Computed values

tetragonal ordered Si0.5Sn0.25Ge0.25 (space group #115); HSE06; calculated E_gap: 0.65 eV
monoclinic sodium zinc sulfide Na2Zn2S3 (space group #14), (010) slab, 10.6 Å thick film; PBE; calculated E_gap: 2.39 eV; vs measured: bulk Na2Zn2S3 (C2/c): band gap = 3.6 eV (powder, diffuse reflectance)
monoclinic AlBN2 (space group #8), (010) slab, 4.0 Å thick film; HSE06@PBE; calculated E_gap: 2.53 eV
trigonal ordered Cd0.5Zn0.5O (space group #156), (11-20) slab, 5.1 Å thick film; HSE03; calculated E_gap: 2.29 eV
tetragonal lead tin oxide PbSnO2 (space group #129); PBE; calculated E_gap: 0.55 eV
trigonal ordered In0.5Ga0.5As (space group #156); PBE+D3; calculated E_gap: 0.00 eV; vs measured: In0.5Ga0.5As (alloy, F-43m): band gap = 0.81 eV
ZnTe (space group F-43m), (110) surface, 6.5 Å film; PBEsol; calculated E_gap: 1.74 eV; vs measured: bulk ZnTe (zinc blende, F-43m): band gap = 2.25 eV
tetragonal ordered Zr0.2Ti0.8N (space group #87), (001) slab, 4.3 Å thick film; PW91; calculated E_gap: 0.00 eV
AlInO3 (space group P63/mmc); HSE06@PBE; calculated E_gap: 4.01 eV
Hf5C2N3 (space group R-3m), (100) surface, 8.3 Å film; PBEsol; calculated E_gap: 0.00 eV
orthorhombic CsO3Cl (space group #31), (100) slab, 13.1 Å thick film; HSE06@PBE; calculated E_gap: 6.55 eV
PtSeS, two-dimensional (2D) nanosheet; PW91; calculated E_gap: 1.50 eV
tetragonal NiAg3 intermetallic (space group #123), (110) slab, 6.0 Å thick film; PBEsol; calculated E_gap: 0.00 eV
Sc2Au2SnGe (space group P-4m2); SCAN; calculated E_gap: 0.43 eV
tetragonal barium molybdenum sulfide BaMoS4 (space group #88), (001) slab, 4.1 Å thick film; HSE06@PBE; calculated E_gap: 2.78 eV
CsCl-type ruthenium monoaluminide, (110) slab, 10.6 Å thick film; revPBE; calculated E_gap: 0.00 eV; vs measured: bulk RuAl (Pm-3m): band gap = 0 eV (metallic, no gap)
orthorhombic zirconium vanadium phosphide ZrVP (space group #62), (001) slab, 15.6 Å thick film; LDA; calculated E_gap: 0.00 eV
rhombohedral KO3Br (space group #160); PBE; calculated E_gap: 3.99 eV
φ-AgIn2 (space group I4/mcm), (101) surface, 6.7 Å film; PW91; calculated E_gap: 0.00 eV; vs measured: bulk AgIn2 (C16, I4/mcm): band gap = 0 eV (a metal, no gap)
Ga8Te3SeS4, sheet; HSE06; calculated E_gap: 2.57 eV
rhombohedral lithium tantalum niobium oxide Li2TaNbO6 (space group #146); PW91; calculated E_gap: 3.32 eV
delafossite LaCuO2 (space group R-3m), (11-20) surface, 3.9 Å film; HSE06; calculated E_gap: 3.69 eV
monoclinic lithium gallium aluminum oxide Li3Ga2AlO6 (space group #12), (100) slab, 12.9 Å thick film; HSE06@PBE; calculated E_gap: 3.90 eV
In2AlGaO6 (space group R3); HSE06; calculated E_gap: 3.58 eV